HSE06 hybrid DFT gives K₅AtO₆ (space group C2/m) a calculated VBM–CBM gap of 2.6 eV.
HSE06 hybrid DFT predicts that RbSO₄F (space group P1̄) has a calculated VBM–CBM gap of 5.2 eV.
HSE06 hybrid DFT predicts that RuO₂ (space group Pa3̄) has a calculated VBM–CBM gap of 0.9 eV. In the lab, RuO2 (P42/mnm) shows a band gap of 0 eV (a metal, no gap).
r2SCAN meta-GGA predicts that Fr₂Am₃O₆ (space group C2/m) has a calculated VBM–CBM gap of 0.0 eV.
HSE06 hybrid DFT gives PdSiTe₄ (space group C2/m) a calculated VBM–CBM gap of 0.0 eV.
HSE06 hybrid DFT gives Pa₂OsSi₂ (space group Immm) a calculated VBM–CBM gap of 0.0 eV.
HSE06 hybrid DFT predicts that Rb₃CeTb₂S₆ (space group C2/m) (remark: 4f levels left out) has a calculated VBM–CBM gap of 2.9 eV.
HSE06 hybrid DFT predicts that NaSr2AcTe4 (space group P2/m) has a calculated VBM–CBM gap of 1.8 eV.
r2SCAN+rVV10 predicts that Ra2CuO2Cl (space group R-3m) has a calculated VBM–CBM gap of 2.2 eV.
r2SCAN meta-GGA gives Y₂Au₃Ga₆ (space group P6̄2m) a calculated VBM–CBM gap of 0.0 eV.
HSE06 hybrid DFT gives EuPd2Sb2 (space group P4/nmm) a calculated VBM–CBM gap of 0.0 eV. As measured, it has a band gap of 0 eV (metallic, no gap).
HSE06 hybrid DFT predicts that Sr2FeNbO6 (space group P21/c) has a calculated VBM–CBM gap of 3.5 eV. In experiments on Sr2FeNbO6 (cubic double perovskite, Fm-3m), the band gap is 2.06 eV.